DFT results

Task: estimate the AFQMC on cohesion (against r²SCAN) result for dolomite-type SrMgC2O6.
Answer: cohesive energy correction ΔE_coh from AFQMC -0.08 eV per atom

Q: What does r2SCAN give for MoLa2O6 (P-62m, hexagonal)?
A: The enthalpy of formation is -2.7 eV per atom.

Task: estimate the PBE result for Ni7Si2P10 (C2/m, monoclinic).
Answer: net magnetization 0.0 μB/atom

Q: What does PBE give for PdCuAsS2 (Cmc21, orthorhombic)?
A: The theoretical density is 5.69 g/cm3, the formation energy with respect to competing phases is -7 meV per atom, the cohesive energy (E_coh) is 3.57 eV per atom and the D(EF) is 0.40 per eV per atom.

Q: What does r2SCAN give for PaUPt2 (F-43m)?
A: The V/N is 19 Å3/atom.

Task: estimate the vdW-DF-cx result for lead(II) titanate (P4mm, tetragonal).
Answer: enthalpy of formation -2.4 eV per atom
Experimentally, PbTiO3 (P4mm) has a formation enthalpy of -1145.2 kJ/mol (tetragonal, 298 K).

Task: estimate the r²SCANh result for double perovskite MoZnSr2O6 (I4/m, tetragonal).
Answer: calculated direct gap Eg^dir 3.65 eV, theoretical density 5.83 g/cm3 and formation energy with respect to competing phases 4 meV per atom

Task: estimate the r2SCAN result for OsIF5 (C2/m, monoclinic).
Answer: V/N 19 Å3/atom

Q: What does r²SCAN+rVV10 give for tetragonal Pb2CsBr5?
A: The K0 is 19 GPa.
In experiments on it, the bulk modulus is 11.5 GPa (tetragonal layered, high-pressure diffraction).

Task: estimate the DD-RSH-CAM with spin-orbit coupling result for Cs2P3 (Fmmm, orthorhombic).
Answer: calculated bandgap energy 1.9 eV

Task: estimate the r²SCAN+U result for CrMnCsF6 (Imma, orthorhombic).
Answer: enthalpy of formation -3.1 eV per atom

Q: What does r²SCAN+U give for Co4F13 (Immm, orthorhombic)?
A: The maximum magnetic moment on an individual atom is 3.16 Bohr magnetons, the saturation magnetisation μ_0M_s is 0.06 T and the energy of the lowest non-ferromagnetic order relative to the ferromagnetic state is -106 meV per magnetic atom.